First-principles data

Formula  Symmetry  System  Theory  Remark  Result  experimental value
PtAuSn8  C222  +2.4% (010) biaxial strain  r²SCAN  -  calculated band gap 0.00 eV  -
PtPdGe2  Pmn2_1  pressure: 5 GPa  GGA-PBE  -  volume 16.1 Å³ per atom  -
HfTa2NbN4  Cmmm  pressure: 1.5 GPa  WC  -  density of states within about 0.2 eV of the Fermi level 0.384 states/eV per atom  -
TiTaMo2  Imm2  -  SevenNet-0 (machine-learned potential)  -  shear modulus (Hill average) 37.41 GPa; Young's modulus (Hill average) 105.9 GPa; Poisson's ratio (Hill average) 0.415; longitudinal speed of sound in a polycrystal 4.932 km/s; transverse speed of sound in a polycrystal 1.881 km/s; elastic Debye temperature 249.4 K  -
Y2GeSiO7  Cm  uniaxially strained by +1.5% along [001]  GGA-PBE  doubtful  hole mass (harmonic mean over directions) 3.734 m_e  -
trigonal Te  P3221  -  PBE+D3(BJ)  -  volume 32.0 Å³ per atom  volume = 33.99 Å³/atom (diffraction)
LuPrSn6  P4/mmm  -  GGA-PBE  -  volume 26.3 Å³ per atom  -
wurtzite-derived magnesium germanium nitride  -  -  DFT-LDA  -  lattice constant a 5.460 Å; lattice constant b 6.565 Å; lattice constant c 5.135 Å; density 4.509 g/cm³; mean distance to the nearest neighbour 1.899 Å; shortest distance from N to its first shell of neighbours 1.842 Å  a = 5.502, b = 6.625, c = 5.184 Å (293 K, powder XRD, on the paper's own axes), density = 4.41 g/cm³ (X-ray density, X-ray powder diffraction)
h-barium metatitanate  -  uniaxially strained by +2% along [0001]  rigid-ion Morse (force field)  -  volume 13.5 Å³ per atom  unstrained BaTiO3 (P63/mmc): volume = 13.21 Å³/atom (296 K, diffraction)
Hf2TiN3  C2/m  -  GGA-PBEsol  -  lattice constant a 13.61 Å; lattice constant b 3.128 Å; lattice constant c 6.227 Å; density 11.51 g/cm³; mean distance to the nearest neighbour 2.167 Å; β of the conventional cell 103.4 °  -
AlB3Sb4  P-43m  shear strain of +6.75% between the [001] and [110] directions  GGA-PBEsol  doubtful: it includes the strain energy of another functional's geometry  energy relative to the unstrained cell 18.79 meV/atom  -
Li2Co3NbO8  R-3m  uniaxially strained by -1% along [1-100]  GGA-PBE  -  energy relative to the unstrained cell 0.624 meV/atom; uniaxial stress, positive in tension -1.788 GPa  -